Simulation summary

| compound | symmetry | method | remark | volume [Å³ per atom] | measured |
|---|---|---|---|---|---|
| VS2H | R3m, rhombohedral | r2SCAN+D3(BJ) | - | 13.0 | - |
| Pt10LiPdAg4 | Cmmm, orthorhombic | PET-OMat-S (machine-learned potential) | - | 15.8 | - |
| Sn4Cd2Te5S | Cmmm | HISS | - | 30.0 | - |
| ordered CsFe2Sb1.5P0.5 | Amm2, orthorhombic | PET-OMat-S (machine-learned potential) | - | 25.0 | - |
| Tl2CdTiO4 | I-4, tetragonal | MACE-MPA-0 (machine-learned potential) | - | 19.6 | - |
| ordered Hg0.6Mg0.4S0.8Se0.2 | Imm2, orthorhombic | DFT-r2SCAN | - | 20.5 | - |
| CsVCl6 | C2/m, monoclinic | vdW-DF-C09 | doubtful: it relaxed to a cell whose proportions differ from the given one's by over 8% | 26.4 | - |
| Ca2In2S5 | P-3m1, trigonal | PET-OMAD-S+D3(BJ) (machine-learned potential) | - | 23.6 | - |
| ordered Y2Mg3Si1.5Ge0.5 | P1, triclinic | DFT-PBEsol | - | 21.7 | - |
| cementite (Fe3C) | Pnma, orthorhombic | DFT-PBEsol | - | 9.0 | volume 9.67 Å³/atom (120 K, diffraction) |
| ordered In0.25Al0.75Sb0.25As0.75 | P1, triclinic | DFT-r2SCAN | - | 25.7 | - |
| La3GaSi | P21/m, monoclinic | DFT-PBEsol | - | 26.1 | - |
| SrAgTaS4 | P21/m, monoclinic | DFT-r2SCAN | - | 25.3 | - |
| Fe5Pt | R-3m, rhombohedral | DFT-PBEsol | not the ground state | 14.4 | - |
| Hf2Ni2Zn3 | C2/m, monoclinic | PET-OMat-S (machine-learned potential) | - | 15.3 | - |
| PdPt3P2Te6 | C2/m | r2SCAN+D3(BJ)-ATM | - | 23.0 | - |